First-principles data

rhombohedral Ag$_{2}$TlPBr$_{6}$ (R$\bar{3}$) was studied in DFT (PBEsol), where its θ$_{D}$ from the mean sound velocity equals 126.3 K.
Within DFT (PBEsol), rhombohedral ordered In$_{0.2}$Al$_{0.8}$N (R$\bar{3}$m) is found to have a θ$_{D}$ from the mean sound velocity of 909.6 K.
Within PET-OMAD-S (machine-learned potential), Al6PAs5 (C222) is found to have a θ$_{D}$ from the mean sound velocity of 381.8 K.
Within HSE06 hybrid DFT, Zr4PtZn (Cmmm) is found to have a θ$_{D}$ from the mean sound velocity of 286.9 K.
Within HSE06 hybrid DFT, tetragonal WPd$_{2}$Ag (P4/mmm) is found to have a θ$_{D}$ from the mean sound velocity of 312.6 K.
Within DFT (PBEsol), rhombohedral LuInB$_{2}$O$_{6}$ (R$\bar{3}$) is found to have a θ$_{D}$ from the mean sound velocity of 500.6 K.
Within DFT (PBEsol), Ca4ZnSe5 (I-4m2) is found to have a θ$_{D}$ from the mean sound velocity of 130.5 K.
rhombohedral ordered Sn$_{1.5}$Ge$_{1.5}$N$_{4}$ (R$\bar{3}$m) was studied in DFT (PBEsol), where its θ$_{D}$ from the mean sound velocity equals 590.8 K.
CuAu-type CuInSe$_{2}$ was studied in PET-OMAD-S (machine-learned potential), where its θ$_{D}$ from the mean sound velocity equals 218.0 K. Experiment gives CuInSe2 (I-42d) a Debye temperature of 228 K (calorimetric, adiabatic microcalorimetry from 2 K).
triclinic SrYF$_{5}$ (P$\bar{1}$) was studied in DFT (PBEsol), where its θ$_{D}$ from the mean sound velocity equals 341.7 K.
MoCu2 (I4/mmm) was studied in BEEF-vdW, where its θ$_{D}$ from the mean sound velocity equals 358.1 K.
Within DFT (PBEsol), rhombohedral PbMgSeTe (R3m) is found to have a θ$_{D}$ from the mean sound velocity of 218.5 K.
Within r2SCAN meta-GGA, AuGeBi (P3m1) is found to have a θ$_{D}$ from the mean sound velocity of 98.60 K.
Within DFT (PBEsol), Pb3Hf2ZrO9 (P3m1) is found to have a θ$_{D}$ from the mean sound velocity of 347.5 K.
Within rigid-ion Morse (force field), monoclinic Sc$_{4}$GeO$_{8}$ (C2/m) is found to have a θ$_{D}$ from the mean sound velocity of 556.3 K.
tetragonal NbRu$_{2}$Cu (P4/mmm) was studied in DFT (PBEsol), where its θ$_{D}$ from the mean sound velocity equals 444.0 K.
tetragonal ScAl$_{2}$Si (I$\bar{4}$m2) was studied in DFT (PBEsol), where its θ$_{D}$ from the mean sound velocity equals 635.9 K.
Within DFT (PBEsol), orthorhombic Mg$_{2}$GeO$_{4}$ (Imma) is found to have a θ$_{D}$ from the mean sound velocity of 702.1 K.
monoclinic ordered Mg$_{0.5}$Cd$_{0.5}$Se$_{0.5}$Te$_{0.5}$ (Cc) was studied in DFT (PBEsol), where its θ$_{D}$ from the mean sound velocity equals 184.0 K.
Within DFT (PBEsol), SrZn2Cl4F2 (C2/m) is found to have a θ$_{D}$ from the mean sound velocity of 226.8 K.
Within DFT (PBEsol), tetragonal PdNiSn$_{2}$ (P4/mmm) is found to have a θ$_{D}$ from the mean sound velocity of 131.5 K.
hexagonal ScTi (P$\bar{6}$m2) ((1+1) SL) was studied in SevenNet-l3i5 (machine-learned potential), where its θ$_{D}$ from the mean sound velocity equals 332.0 K.
Within HSE06 hybrid DFT, orthorhombic Sc$_{4}$NS$_{3}$ (Cmmm) is found to have a θ$_{D}$ from the mean sound velocity of 616.0 K.
Within DFT (PBEsol), orthorhombic NbRuN$_{2}$ (Pmc2$_{1}$) is found to have a θ$_{D}$ from the mean sound velocity of 520.2 K.